Simulation summary

Formula	Space group	Case	Theory	Remark	Formation energy [eV per atom]	experiment
HfP (hafnium phosphide)	Fm-3m, no. 225	-	PET-OMAD-S (machine-learned potential)	-	-1.32	-
orthorhombic TiNiSi	-	-	DFT-LDA	-	-0.90	-
pyrochlore lanthanum hafnate	-	-	revPBE	doubtful: it includes the strain energy of another functional's geometry	-3.57	-
TiBr3 (titanium tribromide)	R-3, no. 148	-	PBE+D3(BJ)	-	-1.44	formation enthalpy -551.9 kJ/mol, or -1.43 eV/atom (trigonal, 298 K)
In3Al2GaP3As3	Cm	-	PBEsol+D3(BJ)	-	-0.23	-
Ge4S2SeTe	Pm, no. 6	-	DFT-LDA	doubtful: it includes the strain energy of another functional's geometry	-0.17	-
Si3As4	P-43m, no. 215	-	PBE+D3(BJ)	-	-0.01	-
Ge2SnSiO8	P1, no. 1	-	SevenNet-l3i5 (machine-learned potential)	-	-1.82	-
Mg8ZnCdO10	C2/m	-	GGA-PBE	-	-2.38	-
SnGeS2Se2	Pm, no. 6	-	DFT-LDA	doubtful: it includes the strain energy of another functional's geometry	-0.30	-
WMoSe4	Pmma, no. 51	nanosheet, 1-layer slab	r2SCAN+rVV10	doubtful: it includes the strain energy of another functional's geometry	-0.61	-
LuNi2B2C (lutetium nickel borocarbide)	I4/mmm, no. 139	-	r²SCAN	-	-0.58	-
MgCdSe2	P3m1	-	PET-OMat-S+D3(BJ) (machine-learned potential)	-	-0.88	-
Ti2NiSn	Ama2	-	GGA-PBE	-	-0.26	-
TiSiO4	P2	-	SCAN	doubtful: it includes the strain energy of another functional's geometry	-3.16	-
BiInTe3	C2/m, no. 12	-	PBE+D3(BJ)	-	-0.22	-
BaSi2	I41/amd	-	r2SCAN+rVV10	doubtful: it includes the strain energy of another functional's geometry	-0.41	BaSi2 (Pnma): formation enthalpy -140 kJ/mol (powder, Knudsen effusion vapour pressures)
NiAl (nickel monoaluminide)	R-3m, no. 166	-	MACE-MPA-0 (machine-learned potential)	-	-0.41	NiAl (B2, Pm-3m): formation enthalpy -120 kJ/mol
Ga3P2As	Imm2, no. 44	-	PET-OMat-S (machine-learned potential)	-	-0.39	-
Pb4Te3S	Pm-3m, no. 221	-	GGA-PBEsol	-	-0.36	-
W3MoTe2Se6	Pm, no. 6	-	MACE-MPA-0 (machine-learned potential)	doubtful: it includes the strain energy of another functional's geometry	-0.41	-
Ga5As3Sb2	C2, no. 5	-	PET-OMAD-S+D3(BJ) (machine-learned potential)	-	-0.18	-
Y2ScInN4	I4/mmm, no. 139	-	GGA-PBE	-	-1.18	-
InGaPSb	R3m	-	PET-OMat-S (machine-learned potential)	-	-0.08	-
Al5GaN6	P31m	-	GGA-PBEsol	-	-1.37	-
Si2CO2	I-4m2, no. 119	-	MACE-MPA-0+D3(BJ) (machine-learned potential)	doubtful: it relaxed to a cell whose proportions differ from the given one's by over 8%	-1.65	-
Ti3Ta3Al2C4	P3m1, no. 156	-	r²SCAN	-	-0.83	-
NbWS2Se2	Cm, no. 8	-	PET-OMAD-S (machine-learned potential)	doubtful: it includes the strain energy of another functional's geometry	-0.89	-
BaCaRe2H18	P-3m1	-	GGA-PBE	-	-0.24	-
Rb2KB2Ta3O12	Amm2, no. 38	-	GGA-PBEsol	-	-2.67	-
VNi3Te8	C2/m, no. 12	-	PET-OMat-S (machine-learned potential)	doubtful: it includes the strain energy of another functional's geometry	-0.22	-
ScAgSn	P-62m	-	GGA-PBE	doubtful: it includes the strain energy of another functional's geometry	-0.45	-